Q: What does HSE06 hybrid DFT give for CuZn2AlS4 in I-4, no. 82?
A: The calculated minimum vertical gap between the valence and conduction bands is 3.05 eV.

Q: What does HSE06 hybrid DFT give for ordered Cd0.5Zn0.5Se in R3m, no. 160?
A: The calculated minimum vertical gap between the valence and conduction bands is 1.67 eV.
In experiments on Cd0.5Zn0.5Se (alloy, F-43m), the band gap is 2.1 eV (experimental value quoted from Adachi's 2009 compilation).